Calculated properties

HfTi2MoSi8 [Pm] | PET-OMAD-S (machine-learned potential) (remark: without LO-TO splitting) | top zone-centre optical mode: 444 cm-1
CrBr2 [No. 12], under an applied pressure of 1.5 GPa | rVV10 (remark: not the ground state; without LO-TO splitting) | top zone-centre optical mode: 259 cm-1
fluorite-type LuH2 [No. 225], (001) in-plane biaxial strain of -3% | r²SCAN (remark: doubtful; without LO-TO splitting) | top zone-centre optical mode: 1263 cm-1 [observed: unstrained LuH2 (Fm-3m): highest zone-centre phonon = 1200 cm⁻¹ (powder, Raman spectroscopy)]
Al3InO6 [No. 8] | MACE-MPA-0 (machine-learned potential) (remark: without LO-TO splitting) | top zone-centre optical mode: 799 cm-1
TiSc2BaO6 [No. 155] | PBE+U+D3(BJ)-ATM (remark: without LO-TO splitting) | top zone-centre optical mode: 743 cm-1
Hf3ZrN4 [C2/m] | PET-OMat-S (machine-learned potential) (remark: without LO-TO splitting) | top zone-centre optical mode: 504 cm-1
ZnPbAsI [No. 25] | MACE-MPA-0 (machine-learned potential) (remark: without LO-TO splitting) | top zone-centre optical mode: 226 cm-1
Ni8CAs [No. 123] | MACE-MPA-0 (machine-learned potential) (remark: without LO-TO splitting) | top zone-centre optical mode: 963 cm-1